First-principles data

GaIn2PAs2 (space group No. 156), +2% uniaxial strain along [0001]; SevenNet-l3i5 (machine-learned potential); volume 26.9 Å³ per atom
GeSi2O6 (space group No. 5), +3% biaxial strain in the (001) plane; SevenNet-l3i5 (machine-learned potential); volume 14.3 Å³ per atom
In2SbAsSeTe5 (space group No. 6), +1% biaxial strain in the (001) plane; PBE+D3(BJ); volume 28.9 Å³ per atom
ordered CdS0.75Se0.25 (space group No. 156); PBE; volume 27.0 Å³ per atom
Pt2Mo-type VNi2 (space group Immm), -1.5% biaxial strain in the (100) plane; PET-OMAD-S (machine-learned potential); volume 10.8 Å³ per atom [experiment: unstrained VNi2 (Immm): volume = 11.57 Å³/atom (diffraction)]
Sr2RhO4 (space group I4/mmm); PBEsol; volume 13.4 Å³ per atom
CaH2 (space group No. 136), at 16 GPa; PBE+D3(BJ); volume 11.0 Å³ per atom [experiment: CaH2 (Pnma) at ambient pressure: volume = 12.25 Å³/atom (150 K, diffraction)]
In2AlP2As (space group P3m1); PBE+D3; volume 25.1 Å³ per atom